First-principles data

AlAuAsBr(010) surface (#9), 9.1 Å thick film / r2SCAN+D4 / calculated smallest direct gap: 2.110 eV
ordered GeS0.5Se0.5 (#26), two-dimensional structure, 1-layer slab / DFT-PBEsol / calculated smallest direct gap: 1.332 eV [lab value: bulk GeS0.5Se0.5 (alloy, Pnma): smallest direct gap = 1.38 eV (polarised absorption and photoreflectance)]
Ge2Sb2S5 (#164), two-dimensional structure, 2 layers thick / HSE06@PBE / calculated smallest direct gap: 0.811 eV
β-copper(I) chloride(10-10) surface, 6.6 Å thick film / DFT-PBE (remark: doubtful: the cells may differ in a second way, such as a distortion that only some of them made, so their differences needn't come from the stated change) / calculated smallest direct gap: 1.164 eV [lab value: bulk CuCl (F-43m): band gap = 3.4 eV (direct)]
ordered Ge0.5Si0.5O2(010) surface (#31), 17.3 Å thick film / DFT-r2SCAN / calculated smallest direct gap: 3.774 eV
cobalt antimony sulfide (#198) / LAK / calculated smallest direct gap: 1.097 eV [lab value: CoSbS (pararammelsbergite type, Pbca): band gap = 0.5 eV (thermal gap, from data above 600 K, resistivity vs temperature)]
Al5GaN6(10-10) surface (#157), 14.1 Å thick film / PBE0@PBE / calculated smallest direct gap: 4.870 eV
TlYBr4(010) surface (#65), 20.9 Å thick film / HSE06@PBE / calculated smallest direct gap: 4.299 eV
aluminum arsenide, (110)-oriented slab, thickness: approx. 8 Å / rVV10 / calculated smallest direct gap: 1.657 eV
GeSi2N4(010) surface (#11), 5.9 Å thick film / DFT-HSE06 / calculated smallest direct gap: 2.945 eV
indium monotelluride (#194) / r2SCAN+rVV10 / calculated smallest direct gap: 0.724 eV [lab value: InTe (P63/mmc): band gap = 2.1 eV (film, 1 layer, scanning tunnelling spectroscopy)]
ordered AlTe0.5Se0.5 (#160) / r2SCAN+rVV10 / calculated smallest direct gap: 1.779 eV
rock-salt rubidium fluoride(001) surface (#225), 17.2 Å thick film / HSE06@PBE / calculated smallest direct gap: 6.794 eV [lab value: bulk RbF (rock salt, Fm-3m): band gap = 10.3 eV (mostly low-temperature values)]
PtK2C2 (#164) / HSE06@PBE / calculated smallest direct gap: 1.730 eV
InAlB2Sb4 (Cm), (010) surface, 8.1 Å film / PBE+D3(BJ) / calculated smallest direct gap: 0.471 eV
zinc selenide, (110)-oriented slab, approx. thickness 10 Å, S instead of the outermost Se / HSE06@PBE / calculated smallest direct gap: 2.830 eV
HgMg3S2Te2 (P3m1) / DFT-PBEsol / calculated smallest direct gap: 0.500 eV
YLuN2 (P4/mmm), (110) surface, 9.5 Å film / DFT-HSE06 / calculated smallest direct gap: 1.137 eV
ilmenite-type MgSnO3 (R-3) / HSE06@PBE / calculated smallest direct gap: 4.800 eV
cubic potassium hexabromoplatinate(111) surface, 5.8 Å thick film / PW91 / calculated smallest direct gap: 1.615 eV
ceria (cerium dioxide) (#225), (111) facet, 6.2 Å thick film / PW91 / calculated smallest direct gap: 1.988 eV [lab value: bulk CeO2 (fluorite, Fm-3m): smallest direct gap = 3.37 eV (powder, diffuse reflectance)]
wulfenite (lead molybdate) (#88), (001) facet, 9.2 Å thick film / RPBE / calculated smallest direct gap: 2.740 eV
ordered In0.5Al0.5N(11-20) surface (#156), 5.0 Å thick film / PBE0@PBE / calculated smallest direct gap: 2.516 eV [lab value: In0.5Al0.5N (alloy, wurtzite, P63mc): optical gap = 2.56 eV (film, sputtered on sapphire, degenerate n-type 10^20-10^21 cm-3, Burstein-Moss shifted)]
ordered AlSb0.5P0.5(11-20) surface (#160), 8.2 Å thick film / DFT-PBEsol / calculated smallest direct gap: 1.169 eV